| Compound | Symmetry | Case | Method | Remark | Result | measured |
|---|---|---|---|---|---|---|
| GdCuSTe | R-3m | under uniaxial strain of +1% in the [0001] direction | EV93 | - | orientationally averaged effective hole mass (harmonic average) 0.583 m_e; largest local spin magnetic moment μ$_{spin}$ 6.737 μB | - |
| NaInS$_{2}$ | I-42d | - | PET-OMat-S (machine-learned potential) | without LO-TO splitting | top zone-centre optical mode 313 cm⁻¹ | NaInS2 (rhombohedral layered, R-3m): highest zone-centre phonon 293 cm⁻¹ (film, 300 K, Raman) |
| C$_{18}$H$_{10}$Cl$_{2}$O$_{2}$Se$_{2}$ | P-1 | - | MACE-MPA-0+D3(BJ) (machine-learned potential) | - | enthalpy of formation -0.17 eV per atom | - |
| SnGe2C3Si2 | P1 | +2.4% biaxial strain in the (001) plane, other dimensions held | PET-OMat-S (machine-learned potential) | - | elastic strain energy 15.55 meV/atom; mean biaxial stress (tension positive) 6.748 GPa | - |
| SrHg$_{2}$InBi | C2/m | biaxial ε$_{∥}$ = +1%, (010) plane | HSE | doubtful | density of states within about 0.2 eV of the Fermi energy 0.137 states/eV per atom | - |
| LaNd$_{2}$SnO | P4/mmm | biaxial ε$_{∥}$ = -1%, (001) plane | PET-OMat-S (machine-learned potential) | - | mean atomic volume 24.8 Å^3/atom | - |
| HfTiNi | Pnma | - | r²SCAN+rVV10 | - | mean atomic volume 16.3 Å^3/atom | - |
| C$_{20}$H$_{16}$Br$_{2}$ | P-1 | - | PET-OMat-S+D3(BJ) (machine-learned potential) | - | mean atomic volume 10.3 Å^3/atom | volume 10.60 Å³/atom (133 K, diffraction) |
| Cu$_{2}$PtNiAl$_{4}$ | Imma | - | HSE | doubtful: it includes the strain energy of another functional's geometry | total-energy difference E − E(ordered P4/mmm) -8.450 meV/atom | - |
| MgSn2O3 | C2/m | - | DFT-LDA | - | orientationally averaged effective hole mass (harmonic average) 1.258 m_e | - |
| CoPTe | P2$_{1}$3 | - | GGA-PBEsol | without LO-TO splitting | top zone-centre optical mode 363 cm⁻¹ | - |
| double perovskite LiLa$_{2}$NbO$_{6}$ | - | under uniaxial strain of +0.5% in the [001] direction | r²SCAN | - | elastic strain energy 0.110 meV/atom; σ (uniaxial, tension positive) 0.720 GPa | - |